DFT results

## AsKMg (P4/nmm, No. 129)
HSE06@PBE results
calculated smallest direct gap: 2.007 eV

## antifluorite Na2Se (Fm-3m), at 3 GPa
HSE06@PBE results
calculated smallest direct gap: 3.276 eV

## wurtzite AlN (P63mc), at 1.5 GPa
PBE0@PBE results
calculated smallest direct gap: 6.245 eV
experiment: AlN (wurtzite, P63mc) at ambient pressure: band gap = 6.0 eV (300 K)

## magnesium oxide (MgO)
PBE0@PBE results
calculated smallest direct gap: 7.147 eV
experiment: band gap = 7.8 eV (direct)

## calcite-type magnesium carbonate, (10-10) plane strained biaxially by -0.8%
DFT-LDA results
calculated smallest direct gap: 5.693 eV

## AlAsInP (Pmm2, No. 25), (001) plane strained biaxially by -1%
r²SCAN+D4 results
calculated smallest direct gap: 1.651 eV

## ordered Ga0.5Al0.5Sb (P-4m2, No. 115), (001) plane strained biaxially by -1.2%
DFT-LDA results
calculated smallest direct gap: 0.385 eV

## CdLiN (F-43m, No. 216), keeping the LiZnN lattice
HSE06 hybrid DFT results
calculated smallest direct gap: 0.911 eV

## carbon (C) (Fd-3m, No. 227)
GLLB-SC results
calculated smallest direct gap: 7.031 eV
experiment: smallest direct gap = 7.3 eV (diamond, Γ25'v to Γ15c)

## antifluorite sodium oxide, at a pressure of 15 GPa
GW (G0W0@PBEsol) results
calculated smallest direct gap: 5.007 eV

## zinc-blende cadmium sulfide (F-43m, No. 216), (001) plane strained biaxially by -3.6%
GW (G0W0@PBE) results
calculated smallest direct gap: 1.865 eV
experiment: unstrained CdS (sphalerite, F-43m): band gap = 2.42 eV (298 K)

## boron nitride (BN) (F-43m, No. 216), at a pressure of 20 GPa
non-SCC DFTB (tight binding) results
calculated smallest direct gap: 9.473 eV
experiment: BN (hexagonal (layered), P63/mmc): smallest direct gap = 6.42 eV (film, 300 K, photocurrent excitation spectroscopy)

## lutetium orthovanadate (LuVO4) (I4_1/amd, No. 141), keeping the LuPO4 lattice
GGA-PBE results
calculated smallest direct gap: 3.073 eV
experiment: unstrained LuVO4 (I41/amd): band gap = 3.8 eV (single crystal)

## GaAlN2 (R3m), -1% uniaxial strain along [1-100]
GGA-PBEsol results
calculated smallest direct gap: 2.617 eV

## ordered Sc0.5Al0.5N (R-3m, No. 166), (0001) biaxial strain, ε_∥ = +1.6%, ε_⊥ = 0
HSE06 hybrid DFT results
calculated smallest direct gap: 3.922 eV

## InNaSe2 (R-3m, No. 166), (0001) biaxial strain, ε_∥ = -3.6%, ε_⊥ = 0
GGA-PBE results
calculated smallest direct gap: 1.334 eV

## P2SrZn2 (P-3m1, No. 164)
WC results
calculated smallest direct gap: 0.881 eV
experiment: smallest direct gap = 1.89 eV (powder, diffuse reflectance)

## iron diphosphide (FeP2) (Pnnm, No. 58), keeping the RuP2 lattice
WC results
calculated smallest direct gap: 0.490 eV

## rock-salt lithium chloride, (001) biaxial strain, ε_∥ = +3.6%, ε_⊥ = 0
GW (G0W0@LDA) results
calculated smallest direct gap: 8.769 eV
experiment: unstrained LiCl (Fm-3m): band gap = 9.4 eV

## pyrite-type ruthenium disulfide
HSEsol results
calculated smallest direct gap: 1.909 eV
experiment: smallest direct gap = 1.85 eV

## fluorite-type strontium fluoride
HSE06@PBE results
calculated smallest direct gap: 9.207 eV

## CdCl2-type CdBr2 (R-3m)
rev-vdW-DF2 results
calculated smallest direct gap: 2.732 eV
experiment: band gap = 4.5 eV

## NaCl-type strontium selenide, at a pressure of 2 GPa
WC results
calculated smallest direct gap: 2.531 eV
experiment: SrSe (NaCl type, Fm-3m) at ambient pressure: smallest direct gap = 4.47 eV (single crystal, 2 K, direct gap at X point)

## 2H-tin disulfide, (0001) plane strained biaxially by -1.6%
GW (G0W0@PBE) results
calculated smallest direct gap: 2.642 eV
experiment: unstrained SnS2 (CdI2 type, P-3m1): smallest direct gap = 2.88 eV (single crystal, forbidden direct transitions, optical absorption)

## delafossite AgInO2 (R-3m), +3.6% biaxial strain in the (0001) plane
GGA-PBEsol results
calculated smallest direct gap: 0.974 eV
experiment: unstrained AgInO2 (3-layer polytype, R-3m): smallest direct gap = 3.0 eV (powder, diffuse reflectance)

## RbLiSe (P4/nmm)
PBEsol0 results
calculated smallest direct gap: 4.103 eV

## C2HfSi (P3m1, No. 156), -1.6% axial strain in the [1-100] direction
GGA-PBEsol results
calculated smallest direct gap: 1.193 eV

## ScGaN2 (R-3m)
RPBE results
calculated smallest direct gap: 2.492 eV

## lithium oxide (Li2O) (Fm-3m, No. 225), (111) plane strained biaxially by +1.2%
GW (G0W0@PBEsol) results
calculated smallest direct gap: 7.669 eV

## cubic magnesium silicide, -0.75% axial strain in the [110] direction
GW (G0W0@PBE) results
calculated smallest direct gap: 2.450 eV
experiment: unstrained Mg2Si (fluorite, Fm-3m): smallest direct gap = 2.1 eV (Γ15 to Γ1 transition, from optical spectra)

## AsCl6Li (R-3, No. 148)
r2SCAN meta-GGA results
calculated smallest direct gap: 1.663 eV

## Al2As3In (I-4m2, No. 119)
B3LYP results
calculated smallest direct gap: 2.240 eV